{"formula": "cubic C1 Rh3 Y1", "sg": "Pm-3m, cubic", "case": "under uniaxial strain of +3% in the [111] direction, other dimensions fixed", "xc": "LDA", "softest optical mode frequency at q = 0 (negative if unstable) [cm⁻¹]": 90.88}
{"formula": "rhombohedral Ag1 Ni1 Pt2", "sg": "R-3m, rhombohedral", "xc": "EAM (force field)", "softest optical mode frequency at q = 0 (negative if unstable) [cm⁻¹]": 46.82}
{"formula": "tetragonal As1 In2 Sb1", "sg": "P-4m2, tetragonal", "case": "under uniaxial strain of +3% in the [001] direction, other dimensions fixed", "expt.": "InAs0.50Sb0.50 (alloy, zinc blende, F-43m): band gap = 0.11 eV (film, 5 K, magneto-infrared transmission)", "xc": "HSE06", "calculated band gap E_g [eV]": 0.00}
{"formula": "tetragonal Ge1 O2 Zn1", "sg": "P4/nmm, tetragonal", "xc": "vdW-DF-C09", "remark": "doubtful: it includes the strain energy of another functional's geometry", "ΔE_f [eV per atom]": -1.26}
{"formula": "BaSrNb2O6", "sg": "Fm-3m", "case": "+1% biaxial strain in the (001) plane", "xc": "CHGNet 0.3.0 (machine-learned potential)", "E_strain [meV per atom]": 2.093, "⟨σ_∥⟩ (tension positive) [GPa]": 2.579}
{"formula": "Ti4VCN4", "sg": "R3m", "case": "-0.5% uniaxial strain along [0001]", "xc": "PBE", "volume [Å3/atom]": 9.5}
{"formula": "L12 Pt3Sn", "sg": "Pm-3m", "case": "at 4 GPa", "xc": "r²SCAN", "mean density of states in a window of roughly ±0.2 eV centred on E_F [states/eV per atom]": 0.270, "average Fermi velocity [10⁵ m/s]": 3.266}
{"formula": "C14 Laves phase NbFe2", "xc": "PBE", "mean density of states in a window of roughly ±0.4 eV centred on E_F [states/eV per atom]": 1.365, "spin polarization P close to the Fermi level [%]": -5.48, "largest atomic spin magnetic moment [μB]": 1.397}
{"formula": "orthorhombic Co2 Ru2 Ta1 Ti1", "sg": "Imm2, orthorhombic", "case": "under biaxial strain of -4.5% in the (010) plane", "xc": "r²SCAN", "volume [Å3/atom]": 13.1}
{"formula": "trigonal Co2 Ni1 Si6", "sg": "P-3m1, trigonal", "xc": "PBE", "volume [Å3/atom]": 13.0}
{"formula": "trigonal Al2 In1 N1 P2", "sg": "P3m1, trigonal", "xc": "PET-MAD-S 1.6 (machine-learned potential)", "remark": "doubtful: the cell is unstable against strain in DFT", "elastic stiffness c44 [GPa]": 40.06, "ν_H": 0.326, "Vickers hardness H_V from an empirical formula [GPa]": 5.481, "longitudinal acoustic velocity (polycrystalline average) [km/s]": 6.218, "transverse elastic wave velocity in the polycrystal [km/s]": 3.158, "elastic-constant Debye temperature T_D [K]": 397.6}
{"formula": "orthorhombic Bi1 O4 Se2 Y3", "sg": "Amm2, orthorhombic", "case": "(010) in-plane biaxial strain of +1%, no out-of-plane cell relaxation", "xc": "PBEsol", "calculated lowest direct band-gap energy E_dir [eV]": 1.978}